First-principles data

GaAl2AsSb2 (Imm2, No. 44) / DFT (PBEsol) / volume: 27 Å³ per atom
ScAs2AlO6 (R3, No. 146), under 7.5 GPa pressure / DFT (PBEsol) / volume: 12 Å³ per atom
rock-salt VC / SevenNet-0 (machine-learned potential) / volume: 9 Å³ per atom; vs measured: volume = 9.14 Å³/atom (diffraction)
La2O2Se (P-3m1, No. 164), biaxially strained by -1% in the (0001) plane / PET-OMat-S (machine-learned potential) / volume: 21 Å³ per atom; vs measured: unstrained La2O2Se (P-3m1): volume = 20.44 Å³/atom (diffraction)